compound  space group  system  functional  calculated band gap [eV]  experimental value
Ca3As2P  #189  -  HSE06  0.50  -
Mg4NbPN6  #8  on the lattice of Mg4AsPN6  HSE06  3.60  -
Ag2CdSnSe4  Pm  -  LDA  0.00  -
InGa4As4Sb  #160  -  LDA  0.00  -
Zn3WN4  #121  -  HSE06  3.29  Zn3WN4 (Pmn21): band gap 4.0 eV (powder, diffuse reflectance)
barium aluminum tantalate (Ba2AlTaO6)  #225  at 2 GPa  r2SCAN+D3(BJ)-ATM  4.16  -
Mg3Cd  #225  -  PBEsol  0.00  -
Cs2NaAsBr2Cl4  #139  -  PBEsol  2.75  -